DFT results

Q: What does mBJ give for orthorhombic MgCu₂SiS₂Se₂ (Fmm2)?
A: The calculated E_g is 1.96 eV.

Q: What does AM05 give for cubic RuSi₂ (Fm3̄m)?
A: The density of states within about 0.2 eV of the Fermi energy is 0.730 states/eV per atom and the mean Fermi velocity ⟨v_F⟩ is 5.692 10⁵ m/s.

Q: What does PET-MAD-S 1.6 (machine-learned potential) give for LaAgSi (I41md) (-2.4% biaxial strain in the (001) plane) (remark: without LO-TO splitting)?
A: The top zone-centre optical mode is 295 cm^-1.

Q: What does GGA-PBEsol give for Sr3In4 (Immm) (remark: doubtful: it relaxed to a cell whose proportions differ from the given one's by over 8%)?
A: The heat of formation is -0.45 eV atom⁻¹.

Q: What does MACE-MPA-0 (machine-learned potential) give for CdSbP (C2) (+0.5% uniaxial strain along [100])?
A: The lowest zone-center optical phonon frequency (negative if imaginary) is 36.57 cm^-1.

Task: estimate the r²SCAN result for orthorhombic HfSiC₂ (Pmc2₁) (-2.4% biaxial strain in the (001) plane).
Answer: E_strained − E_unstrained 14.70 meV per atom and mean in-plane stress σ_∥ (positive = tensile) -7.447 GPa

Task: estimate the PET-MAD-S 1.6 (machine-learned potential) result for tetragonal Sn₄C₃Ge (I4̄2m).
Answer: elastic stiffness c44 74.98 GPa, Poisson's ratio (Voigt–Reuss–Hill average) 0.265, empirical-model Hv 8.393 GPa, polycrystalline longitudinal elastic wave velocity v_l 5.186 km s⁻¹, isotropic aggregate V_S 2.931 km s⁻¹ and elastic Debye temperature θ_D 365.5 K

Q: What does PET-OMat-S (machine-learned potential) give for tetragonal BaPtGaSn₂ (I4mm)?
A: The lowest zone-center optical phonon frequency (negative if imaginary) is 61.91 cm^-1.

Task: estimate the HSE result for tetragonal MgLa₂N₂ (I4/mmm).
Answer: calculated E_g 0.00 eV

Task: estimate the r2SCAN+D3(BJ) result for rhombohedral Cs₃AuSeS (R3c).
Answer: heat of formation -1.15 eV atom⁻¹

Task: estimate the HSE result for orthorhombic ordered Sc₀.₇₅Al₀.₂₅N (Amm2) (remark: doubtful: the cell and its end members may not have kept one structure).
Answer: mixing energy relative to AlN and ScN in the P42/mnm structure 68.55 meV per atom

Task: estimate the r2SCAN+rVV10 result for trigonal BaSr₂NiSi₂O₈ (P3̄m1).
Answer: heat of formation -3.03 eV atom⁻¹

Task: estimate the PBEsol+DMFT result for cubic ScZrRuPt (F4̄3m) (+1% biaxial strain in the (001) plane).
Answer: calculated E_g 0.00 eV

Task: estimate the GGA-PBEsol result for hexagonal HfPtSi (P6₃mc).
Answer: atomic volume 16.5 A^3/atom
Measurements on HfPtSi (Pnma) find a volume of 15.91 Å³/atom (diffraction).

Task: estimate the r²SCAN result for tetragonal ScPdCu (I4mm).
Answer: density of states within about 0.2 eV of the Fermi energy 0.576 states/eV per atom, mean Fermi velocity ⟨v_F⟩ 4.281 10⁵ m/s, direction-averaged Drude plasma frequency 4.651 eV, ab-plane unscreened plasma frequency 4.657 eV, ħω_p,c 4.639 eV and directionally averaged resistivity–mean free path product 11.41 10⁻¹⁶ Ω m²

Task: estimate the r²SCAN result for tetragonal AgCu₂SbTe₄ (I4̄2m).
Answer: lowest zone-center optical phonon frequency (negative if imaginary) 38.28 cm^-1